PBEsol run on L12 Cu3Au, Ru_Cu defect, substitution level 1/24 (remark: doubtful) finished: substitutional energy = 1.23 eV
rMGGAC run on GeS2 (space group I-42d, #122), Al_Ge defect, 25% Al-doped finished: total spin magnetic moment of the cell = 0.996 μ_B, maximum local spin moment = 0.119 μ_B
MEAM (force field) run on Co8Cu (space group I4/mmm) finished: bulk modulus K = 190 GPa
PBEsol+DMFT run on W3VCN3 (space group P3m1, #156) finished: calculated band gap = 0.00 eV
r2SCAN run on AgAuPd6 (space group P4/mmm, #123), Cu_Pd defect (next to 4 Ag and 8 Pd), substitution level 1/24 finished: a = 3.937 Å, length of lattice vector c = 7.944 Å, doped-site bond distance d_avg, averaged over the 12 nearest neighbours = 2.759 Å, volume change per atom = -0.585 %
LDA run on Al4IrBa (space group Pmma, #51) (remark: doubtful: it includes the strain energy of another functional's geometry) finished: formation energy = -0.56 eV atom⁻¹
HSE06 run on Cu6Mg6Ca (space group C2/m, #12), V_Mg⁰ defect (site 3 of 3), 26 atoms per supercell finished: mean density of states in a window of roughly ±0.4 eV centred on EF = 0.335 states/eV per atom
r2SCAN run on α-AlCuBr4 finished: calculated minimum vertical band gap = 2.821 eV; vs expt.: optical gap 4.39 eV (powder, diffuse reflectance onset)